formula, symmetry, case, theory, remark, result, lab value
C15 Laves phase BaPd2, -, "Cu_Pd defect, substituted fraction x = 1/16", vdW-DF-cx, doubtful: it includes the strain energy of another functional's geometry, substitution energy 1.0 eV, -
platinum sulfide PtS2, "P-3m1, no. 164", "two-dimensional structure, 2L", LDA, -, calculated band gap 0.7 eV, "PtS2 (1T layered, P-3m1): band gap = 1.03 eV (few layers, film, 3.8 nm, 77 K, STS)"
ZrNbS3Te, "P3m1, no. 156", -, PBE+D3(BJ), -, lattice constant a 3.427 Å; lattice constant c 12.48 Å, -
monoclinic ZrO2, -, "Y_Zr defect, substituted fraction x = 1/8", PBEsol, -, substitution energy 2.4 eV, -
Fe2SSe, P21/m, "sheet, 3 layers", LDA, doubtful, density of states within about 0.2 eV of the Fermi level 0.609 states/eV per atom, -
Fe-Co-Ni compound Fe3Co2Ni3, "P-4m2, no. 115", -, PBEsol, -, lattice constant a 3.460 Å; lattice constant c 7.150 Å, -
GeSiO3, "R-3, no. 148", "two-dimensional structure, 1-layer slab", rev-vdW-DF2, -, mean distance to the nearest neighbour 1.827 Å; height between the outermost atoms 4.077 Å; lattice constant a 4.662 Å, -
LaRu2As2, I4/mmm, "neutral La vacancy, 25-atom cell, from the pure elements", PBEsol, -, formation energy 3.6 eV, -
BNbO4, I41/amd, "neutral Nb vacancy, 36-atom cell", LDA, -, net spin moment of the cell 5 μB; largest spin moment on one atom 0.585 μB, -
hafnium titanium sulfide HfTiS4, "P2/m, no. 10", "two-dimensional structure, 2L", PBE, -, ionization potential 6.0 eV, -
yttrium aluminum indium nitride YAlInN3, "P3m1, no. 156", "(11-20) facet, thickness t = 6.5 Å", PBEsol, -, electron affinity 3.9 eV, -
In2AlNSb2, "P3m1, no. 156", "Va_In^{0} defect (4-fold site), 24 atoms/cell", PBE, -, density of states within about 0.4 eV of the Fermi level 0.297 states/eV per atom, -
rock-salt SnP, -, "O_i^{0} defect, 32 atoms per supercell, pure elements as reference", LAK, doubtful: it includes the strain energy of another functional's geometry, formation energy -1.2 eV, -
Nb2CS2, -, two-dimensional structure, PBE, -, work function 5.5 eV, -
SnSiO4, "P2, no. 3", -, PBE, -, electron effective mass 0.57 m_e, -
Sn2Ge2Se7O, -, sheet, PBE, -, density of states within about 0.4 eV of the Fermi level 0.208 states/eV per atom, -
Si2CGe, "P-4m2, no. 115", "Bi_Ge defect, substituted fraction x = 1/8", r2SCAN, -, density of states within about 0.4 eV of the Fermi level 0.216 states/eV per atom, -
SiSn(010), "Imm2, no. 44", 11.1-Å-thick slab passivated with hydrogen, HSE06, -, electron affinity 3.6 eV, -
Ge2N2O(010), "Cmc2_1, no. 36", thickness t = 11.7 Å, RPBE, -, ionization potential 6.4 eV, -
Sr2Sc2CAs2, "P-6m2, no. 187", "N_C defect, substituted fraction x = 1/4", r2SCAN, -, lattice constant a 4.043 Å; lattice constant c 12.58 Å; mean distance from the doped site to its 3 nearest neighbours 2.289 Å; change in volume per atom -0.777 %, -
Bi3SbSe3Te3, "Cm, no. 8", "two-dimensional structure, 2L", HSE06, doubtful, ionization potential 5.5 eV, -
rock-salt SnTe(110), -, thickness t = 6.8 Å, MS2, -, surface energy 0.5 J/m2, -
ScGe2NbTe8, "Cm, no. 8", -, LDA, -, calculated band gap 0.0 eV, -
palladium platinum aluminum germanide PdPt3Al3Ge, "P1, no. 1", -, PBEsol, -, formation energy -0.9 eV/atom, -
barium zirconium hafnium oxide Ba3ZrHf2O9, "P4/mmm, no. 123", "Va_Hf^{0} defect, 30 atoms per supercell, pure elements as reference", r2SCAN, doubtful: it includes the strain energy of another functional's geometry, formation energy 18.1 eV, -
TiMoSi4, P2/c, "neutral Ti vacancy, 24-atom cell", LDA, -, density of states within about 0.4 eV of the Fermi level 0.367 states/eV per atom, -
zinc-blende AlAs(110), -, thickness t = 14.1 Å, MACE-MPA-0 (machine-learned potential), -, surface energy 0.7 J/m2, -
tungsten molybdenum nitride WMoN2, "P3m1, no. 156", "(11-20) facet, thickness t = 4.4 Å", PBE, -, work function 3.6 eV, -
B20 MnSi, P213, -, PBEsol, -, formation energy -0.6 eV/atom, formation enthalpy = -14.48 kcal/mol (298 K)
InAlZnO4, R3m, "(11-20) surface, 4.9 Å film", PBE+D3, -, electron affinity 4.5 eV, -
SiGe5N8, Pm, -, PBEsol, doubtful, formation energy -0.4 eV/atom, -
indium aluminum nitride InAlN2, "Pna2_1, no. 33", -, LAK, -, calculated band gap 2.4 eV, "Al0.5In0.5N (alloy, wurtzite, P63mc): optical gap = 2.56 eV (film, sputtered on sapphire, degenerate n-type 10^20-10^21 cm-3, Burstein-Moss shifted)"